Calculated properties

1. La2O3 in Pnma: r²SCAN volume 17.4 A^3/atom [measured: La2O3 (Ia-3): volume = 18.62 Å³/atom (diffraction)]